Simulation summary

Ga4GeS4 (space group No. 205) | r2SCAN | bulk modulus B_0 44 GPa
orthorhombic magnesium silicon nitride (space group No. 33) | r2SCAN | elastic shear modulus 114 GPa | Young's modulus 284 GPa; vs lab value: shear modulus = 113 GPa (powder), Young's modulus = 281 GPa (ceramic)